Calculated properties

DFT-r2SCAN run on NbPt2Zn (space group I4/mmm, #139) finished: bulk modulus B0 = 222 GPa
DFT-HSE06 run on Zn7BeTeSe7 (space group P1, #1) finished: calculated bandgap energy = 2.52 eV
r2SCAN+rVV10 run on LiMgBeInTe4 (space group I-4, #82) finished: shear modulus G = 17 GPa, Young modulus = 44 GPa
DFT-r2SCAN run on Nb2MnFeSi2 (space group Pmc21) finished: formation enthalpy = -0.59 eV/atom
DFT-r2SCAN run on NaSr3Ti4O12 (space group Im-3m), neutral O vacancy, O-rich finished: defect formation enthalpy ΔHf = -0.30 eV
r2SCAN+rVV10 run on GdAg15Hg8CdGe7Te16Se16 (space group P1, #1) (remark: the magnetic order is undecided) finished: net spin moment = 0.11 μB per atom
a hybrid's calculation of manganese's light (HSE06 ΔSCF on r2SCAN+U's structure, scaled to measurement) run on ordered Ba0.5Sr0.5F2 (space group P4/mmm, #123) finished: luminescence energy of divalent manganese = 2.39 eV
DFT-r2SCAN run on MnFeNi4Rh2 (space group P4mm), neutral Fe vacancy finished: vacancy-induced change in total magnetic moment = -2.81 Bohr magnetons
r2SCAN+rVV10 run on RbSr5Cr8P8 (space group Amm2, #38) finished: energy of exfoliation = 34.3 meV/Å², exfoliation energy E_exf (dispersion term omitted) = 25.1 meV/Å²
DFT-r2SCAN run on FeSi-type RhSn(100) slab finished: surface energy = 1.10 J m-2
DFT-r2SCAN run on KCa4Fe2TiSbO11 (space group P21) finished: cell volume per atom = 14.0 Å3/atom
DFT-r2SCAN run on Zr5NiSb3 (space group P63/mcm) finished: shear modulus G = 69 GPa, Young modulus = 174 GPa
r2SCAN+U run on Ca2Fe6O11 (space group R32, #155) finished: calculated Eg^dir = 1.93 eV
DFT-r2SCAN run on FeNi5Ge3(11-22) slab (space group P63/mcm, #193) finished: workfunction = 4.75 eV
DFT-r2SCAN run on Pt3B (space group P2221), (121) surface finished: surface energy = 1.71 J m-2
r2SCAN+U run on Mn35Sb2O40 (space group P-1), (001) surface, on: cation finished: Ead of CO on a metal(loid) cation = -0.31 eV